{"compound": "BePbS2", "space_group": "Pmc21", "method": "B1WC", "theoretical smallest direct gap [eV]": 2.394}
{"compound": "CdHg3Zn2S6", "space_group": "P3m1", "method": "r2SCAN meta-GGA", "theoretical smallest direct gap [eV]": 0.607}
{"compound": "B2NP", "space_group": "P3m1", "system": "at 4 GPa", "method": "MN12-L", "remark": "doubtful: the gap is so narrow that the bands may be crossed or inverted", "theoretical smallest direct gap [eV]": 1.129}
{"compound": "ThCaBr6", "space_group": "No. 12", "method": "DD-RSH-CAM", "theoretical smallest direct gap [eV]": 6.322}
{"compound": "C5H3ClN2O2", "space_group": "No. 1", "system": "at p = 6 GPa", "method": "HSE06+D3(BJ)", "theoretical smallest direct gap [eV]": 3.547}
{"compound": "In4RbI5", "space_group": "No. 87", "system": "+0.75% (001) biaxial strain", "method": "PBE0+SOC", "theoretical smallest direct gap [eV]": 3.038, "energy relative to the unstrained cell [meV/atom]": 0.515, "mean in-plane stress, positive in tension [GPa]": 0.237}
{"compound": "beta′-MoO3", "method": "HSE06 hybrid DFT", "theoretical smallest direct gap [eV]": 2.492, "experimental value": "MoO3 (orthorhombic alpha-MoO3, Pnma): smallest direct gap = 3.2 eV (nanostructure, diffuse reflectance spectroscopy)"}
{"compound": "wurtzite BeTe", "space_group": "P63mc", "system": "+2.4% biaxial strain in the (0001) plane", "method": "r2SCAN meta-GGA", "theoretical smallest direct gap [eV]": 2.881, "experimental value": "unstrained BeTe (F-43m): smallest direct gap = 4.1 eV (298 K)"}
{"compound": "hexagonal delafossite CuScO2", "system": "at p = 2.5 GPa", "method": "HSEsol", "theoretical smallest direct gap [eV]": 3.702, "experimental value": "CuScO2 (3-layer polytype, R-3m) at ambient pressure: optical gap = 3.88 eV (powder, UV-vis absorption spectra)"}
{"compound": "Mg2C3", "space_group": "No. 12", "system": "+3% (100) biaxial strain", "method": "HISS", "theoretical smallest direct gap [eV]": 2.979, "energy relative to the unstrained cell [meV/atom]": 7.926, "mean in-plane stress, positive in tension [GPa]": 3.703}
{"compound": "HfGa2ZnN4", "space_group": "No. 121", "method": "GW (G0W0@HSE06)", "theoretical smallest direct gap [eV]": 4.156}
{"compound": "Ag2MgSiTe4", "space_group": "No. 82", "method": "HSE06 hybrid DFT", "theoretical smallest direct gap [eV]": 1.802, "hole mass (harmonic mean over directions) [m_e]": 0.384, "shear modulus (Hill average) [GPa]": 14.65, "Young's modulus (Hill average) [GPa]": 39.26, "elastic constant C11 [GPa]": 53.93, "elastic constant C12 [GPa]": 33.19}
{"compound": "Ta2BaK2O7", "space_group": "No. 139", "method": "HSE06 hybrid DFT", "theoretical smallest direct gap [eV]": 3.859}
{"compound": "ordered AlAs0.5Sb0.5", "space_group": "No. 160", "system": "uniaxial strain ∥ [11-20]: +1%, transverse dimensions constant", "method": "HSE06 hybrid DFT", "theoretical smallest direct gap [eV]": 1.066}
{"compound": "PtRb2Te2", "space_group": "No. 71", "method": "DD-RSH-CAM", "theoretical smallest direct gap [eV]": 2.710}
{"compound": "SnZrO4", "space_group": "No. 65", "method": "DD-RSH-CAM", "theoretical smallest direct gap [eV]": 5.034}
{"compound": "Cs2CdCl2Br2", "space_group": "I4/mmm", "method": "DFT-LDA", "theoretical smallest direct gap [eV]": 3.036}
{"compound": "argyrodite Li6PO5Cl", "method": "HSE06 hybrid DFT", "theoretical smallest direct gap [eV]": 7.192}
{"compound": "ReK2RbO4", "space_group": "No. 82", "method": "DFT (PBEsol)", "theoretical smallest direct gap [eV]": 2.083}
{"compound": "antifluorite Mg2Si", "system": "-1.2% strain applied along the [001] axis", "method": "WC", "remark": "doubtful: the gap is so narrow that the bands may be crossed or inverted", "theoretical smallest direct gap [eV]": 1.862, "experimental value": "unstrained Mg2Si (Fm-3m): smallest direct gap = 2.17 eV (roughly, at 77 K, by reflectivity)"}
{"compound": "In2Te5(I)", "method": "DD-RSH-CAM", "theoretical smallest direct gap [eV]": 1.562}
{"compound": "Bi2LaO4I", "space_group": "No. 123", "method": "r²SCANh", "theoretical smallest direct gap [eV]": 2.519}
{"compound": "LuScB2O6", "space_group": "R-3", "method": "TM", "theoretical smallest direct gap [eV]": 4.593}
{"compound": "3R-WS2", "method": "HSE06+D3(BJ)", "theoretical smallest direct gap [eV]": 2.337, "experimental value": "smallest direct gap = 2.06 eV (3R, 77 K, A exciton transition energy, exciton binding not added)"}
{"compound": "TaCu3Se4", "space_group": "No. 215", "system": "in the Cu3AsSe4 lattice", "method": "evGW@r²SCAN", "theoretical smallest direct gap [eV]": 1.317}
{"compound": "WZnO4", "space_group": "No. 13", "system": "+1.2% strain applied along the [001] axis", "method": "DFT-LDA", "theoretical smallest direct gap [eV]": 2.838}
{"compound": "Ga3NP2", "space_group": "No. 44", "system": "in the Al3NP2 lattice", "method": "DFT (PBEsol)", "theoretical smallest direct gap [eV]": 0.324}
{"compound": "ZrS2", "space_group": "No. 186", "method": "BEEF-vdW", "theoretical smallest direct gap [eV]": 1.723}
{"compound": "LiSeAsS", "space_group": "No. 6", "method": "r²SCANh+SOC", "theoretical smallest direct gap [eV]": 0.620}
{"compound": "ordered PbZn1.5Cd0.5O3", "space_group": "No. 5", "method": "PBEsol+D3(BJ)", "theoretical smallest direct gap [eV]": 1.626}
{"compound": "AuRb2H5", "space_group": "No. 107", "method": "HSE06 hybrid DFT", "theoretical smallest direct gap [eV]": 2.584}
{"compound": "YO2", "space_group": "Immm", "method": "DFT (PBEsol)", "theoretical smallest direct gap [eV]": 3.446}